At the MACE-MPA-0 (machine-learned potential) level, orthorhombic Hf2TaCoSi4 (#25) shows a lowest optical phonon frequency at Γ (imaginary shown as negative) of 45.29 cm⁻¹. At the r²SCAN level, monoclinic Fe3Ni (#10) (remark: doubtful: it includes the strain energy of another functional's geometry) shows a formation enthalpy of -0.02 eV per atom. At the r²SCAN level, rhombohedral LaYSbBi (#160) shows a bulk modulus B of 57 GPa. According to PBEsol+SOC, tetragonal ordered HfIn0.8Al0.2 (#123) has an electronic density of states near the Fermi level (within about 0.2 eV) of 0.729 states/eV per atom. According to PBEsol+U, hexagonal LuV2 (#191) (cell parameters taken from UV2) has an electronic density of states near the Fermi level (within about 0.2 eV) of 1.750 states/eV per atom and an avg. Fermi velocity v_F of 2.192 10⁵ m/s. According to GGA-PBEsol, tetragonal LaCoGe3 (#107) ((001) plane strained biaxially by +2%) has a V/N of 18.6 Å3/atom. Experimentally, unstrained LaCoGe3 (I4mm) has a volume of 18.67 Å³/atom (diffraction). According to r2SCAN-L, Y2Zn2Cu (C2/m) (on the lattice of La2Zn2Cu) has a theoretical band gap E_g of 0.00 eV. According to PET-MAD-S 1.6 (machine-learned potential), cubic Sc2RuAu (#225) (cell parameters taken from Sc2RuPd) has a polycrystalline longitudinal sound velocity of 4.693 km s⁻¹, a transverse wave speed c_T in a polycrystalline solid of 2.047 km s⁻¹ and a Debye temperature from elastic constants of 268.8 K.